MgZn2O3 (P3m1), under +0.75% of biaxial strain in the (0001) plane ({111} on the underlying cubic axes) by LDA -> calculated width of the largest electronic gap close to E<sub>F</sub> 1.158 eV, calculated highest occupied to lowest unoccupied eigenvalue gap 1.158 eV [experiment: MgZn2O3 (alloy, P63mc): band gap 3.99 eV (film, optical transmission)]
orthorhombic ordered PtGe<sub>0.5</sub>Si<sub>0.5</sub>(100) (Pmn2<sub>1</sub>), 7.3 Å thick by optB88-vdW -> E<sub>vac</sub> − E<sub>F</sub> 5.01 eV